Q: What does rigid-ion Morse (force field) give for BaSrTi2O6 [Cm] (remark: doubtful)?
A: The volume is 12.4 Å³ per atom.

Task: estimate the rSCAN result for Cd3SeTe2 [P3m1, no. 156].
Answer: volume 32.9 Å³ per atom

Task: estimate the rigid-ion Morse (force field) result for ordered Ge0.25Si0.75O2 [P2/m, no. 10] ([100] axis strained uniaxially by -1.6%).
Answer: volume 8.5 Å³ per atom

Q: What does PBE give for hcp Co [P63/mmc]?
A: The volume is 10.8 Å³ per atom.
In the lab, it shows a volume of 11.08 Å³/atom (diffraction).

Q: What does PET-MAD-S 1.6 (machine-learned potential) give for MoHfN2 [P-6m2, no. 187] (-2% (0001) biaxial strain)?
A: The volume is 10.3 Å³ per atom.

Q: What does PBE+D3(BJ) give for MoSnS2Se2 [P3m1, no. 156]?
A: The volume is 20.7 Å³ per atom.

Q: What does r2SCAN+rVV10 give for rhombohedral MoS2?
A: The volume is 18.0 Å³ per atom.
Measurements on it find a volume of 17.73 Å³/atom (diffraction).

Q: What does r2SCAN give for NaHF2 [R-3m] (-3.6% uniaxial strain along [0001])?
A: The volume is 11.4 Å³ per atom.
Measurements on unstrained NaHF2 (R-3m) find a volume of 11.98 Å³/atom (diffraction).

Q: What does PW91 give for cristobalite-type BPO4 [I-4, no. 82]?
A: The volume is 10.6 Å³ per atom.
When BPO4 (I-4) is measured, the volume is 10.38 Å³/atom (diffraction).

Q: What does PET-OMAD-S (machine-learned potential) give for ordered InBr0.5I0.5 [Cm, no. 8]?
A: The volume is 32.6 Å³ per atom.

Task: estimate the PBEsol result for PtTiSi [Pnma, no. 62] (+1% (010) biaxial strain).
Answer: volume 14.7 Å³ per atom

Task: estimate the LDA result for TaBiBa2O6 [I4/m, no. 87] ([001] axis strained uniaxially by +1.2%).
Answer: volume 15.2 Å³ per atom

Q: What does LDA give for SnZnO2 [P3m1] (at 12 GPa)?
A: The volume is 12.8 Å³ per atom.

Task: estimate the AM05 result for ordered SiTe0.5S1.5 [C2, no. 5].
Answer: volume 25.8 Å³ per atom

Task: estimate the PBEsol result for WC-type TaN (under 3 GPa).
Answer: volume 10.6 Å³ per atom
In the lab, TaN (P-6m2) at ambient pressure shows a volume of 10.78 Å³/atom (diffraction).

Task: estimate the PET-OMat-S (machine-learned potential) result for GaIn2P3 [P3m1, no. 156].
Answer: volume 24.6 Å³ per atom

Q: What does EAM (force field) give for Al4W9Ti3 [C2, no. 5] (+0.8% (001) biaxial strain)?
A: The volume is 17.2 Å³ per atom.

Task: estimate the LDA result for wurtzite CdTe [P6_3mc, no. 186] (+1% (0001) biaxial strain).
Answer: volume 33.0 Å³ per atom
Experiment gives unstrained CdTe (F-43m) a volume of 34.01 Å³/atom (diffraction).

Task: estimate the r2SCAN result for SnGe [F-43m].
Answer: volume 28.8 Å³ per atom

Task: estimate the PBE result for trigonal Te (+1% (0001) biaxial strain).
Answer: volume 35.5 Å³ per atom
Experiment gives unstrained Te (P3121) a volume of 33.94 Å³/atom (diffraction).

Task: estimate the LDA result for Al2Zn2K [I4/mmm, no. 139].
Answer: volume 20.6 Å³ per atom

Task: estimate the PET-OMat-S (machine-learned potential) result for Mn2IrCo [C2/m] (at 7.5 GPa) (remark: not the ground state).
Answer: volume 11.3 Å³ per atom

Q: What does EAM (force field) give for AlNi3 [Pmmn, no. 59]?
A: The volume is 12.1 Å³ per atom.

Q: What does rev-vdW-DF2 give for NbMoSSe3 [P3m1]?
A: The volume is 20.8 Å³ per atom.